## CrAg3Se4 in P-43m
PET-OMat-S (machine-learned potential) results
average volume per atom: 30.6 Å³ per atom

## Ba3Hf3Sb2P4 in P-1
WC results
average volume per atom: 26.0 Å³ per atom

## CsRbCaCl4 in I4mm, -1.2% biaxial strain in the (001) plane
r2SCAN results
average volume per atom: 34.0 Å³ per atom

## Ti3Mo2Pt in P4/mmm, P = 2 GPa
PET-OMat-S (machine-learned potential) results
average volume per atom: 15.6 Å³ per atom

## ordered In0.25Ga0.75P0.25As0.75 in R3m, +1% [1-100] uniaxial strain
CHGNet 0.3.0 (machine-learned potential) results
average volume per atom: 24.2 Å³ per atom

## ScHf2B6 in P6/mmm
PBEsol results
average volume per atom: 9.7 Å³ per atom

## MgPb2Zn2Se5 in I-4m2
r2SCAN results
average volume per atom: 29.2 Å³ per atom

## ordered GaP0.75As0.25 in P-43m
PBEsol results
average volume per atom: 20.7 Å³ per atom

## Cd2AsI in I-42d, P = 3 GPa
r2SCAN results
average volume per atom: 31.5 Å³ per atom

## ThOHI in R-3m
rVV10 results
average volume per atom: 20.2 Å³ per atom

## Cs3K2AgSb2 in R-3m, -1.5% biaxial strain in the (0001) plane
HSE06 results
average volume per atom: 41.4 Å³ per atom

## LaLuTa2O8 in C2
PBEsol results
average volume per atom: 12.6 Å³ per atom

## RbLiTe in P-6m2
AM05 results
average volume per atom: 34.5 Å³ per atom

## Mo5Si in Cmmm
HSE06 results
average volume per atom: 14.8 Å³ per atom

## hR24-tungsten triboride
LAK results
average volume per atom: 9.3 Å³ per atom

## RbLiZnF6 in P312
BEEF-vdW results
average volume per atom: 16.8 Å³ per atom

## In5GaAsPSb4 in Cm, -0.5% [100] uniaxial strain
PET-MAD-S 1.6 (machine-learned potential) results
average volume per atom: 31.0 Å³ per atom

## rock salt strontia in Fm-3m
sX-LDA results
remark: doubtful: the cell isn't fully relaxed
average volume per atom: 16.2 Å³ per atom
measured: volume = 17.01 Å³/atom (diffraction)

## NaScS2 in P-3m1
rev-vdW-DF2 results
average volume per atom: 20.2 Å³ per atom

## ordered Sn0.25Ge0.5Si0.25S2 in P-4
PBEsol results
average volume per atom: 24.1 Å³ per atom

## BaZn3Si in R3m
HSE12s results
average volume per atom: 23.9 Å³ per atom

## BiSbSSe2 in C2/m
r2SCAN+rVV10 results
average volume per atom: 27.2 Å³ per atom

## ordered GeS0.25Te0.75 in C2/m
PET-OMat-S (machine-learned potential) results
average volume per atom: 25.3 Å³ per atom

## ordered In0.75Al0.25P0.25Sb0.75 in Amm2
MS-PBEl results
average volume per atom: 31.6 Å³ per atom